ZrIn22Au2Ge8S44 [P-1, No. 2], treated as non-magnetic / r2SCANh / computed least direct gap 1.73 eV / density 4.59 g/cm³
Cd3MgTe4 [P-43m, No. 215] / HSE06 / computed least direct gap 1.99 eV / computed band gap with spin-orbit coupling 1.69 eV
Bi2Sc2In2S9 [P21/m] / HSE06 / computed least direct gap 2.63 eV / computed band gap with spin-orbit coupling 2.12 eV
YVO4 [I41/amd] / r2SCAN+rVV10 / computed least direct gap 3.33 eV [lab value: band gap = 3.8 eV (zircon, single crystal, optical absorption and reflectance)]
Cd3MgSb8Si2Br16 [P-3m1, No. 164] / HSE06 / computed least direct gap 0.87 eV
CrAg2S2F [P-3m1, No. 164] / HSE06 / computed least direct gap 1.58 eV
BeCd3Se4 [P-43m, No. 215] / HSE06 / computed least direct gap 2.12 eV / computed band gap with spin-orbit coupling 1.98 eV
Al4GaAs5 [Cmc21, No. 36] / HSE06 / computed least direct gap 2.31 eV / computed band gap with spin-orbit coupling 2.17 eV
HfBeCu2Te4 [I-4, No. 82], treated as non-magnetic / HSE06 / computed least direct gap 2.09 eV / density 6.27 g/cm³
TaHfGdO6 [P21/c, No. 14] / HSE06 / computed least direct gap 6.01 eV
K2NaInSb2 [Ibam] / HSE06 / computed least direct gap 1.21 eV
Mg3WO6 [P21/c] / r2SCANh / computed least direct gap 4.53 eV / computed band gap with spin-orbit coupling 4.43 eV / density 5.79 g/cm³ / energy above competing phases 65 meV/atom